Benchmark for half-Heusler DyPdBi

Lattice constant a. Calculations give 6.648 Å with PBEsol. Experiment gives 6.634 Å (300 K, powder X-ray diffraction) and 6.63 Å (half-Heusler, MgAgAs-type (C1b), powder X-ray diffraction).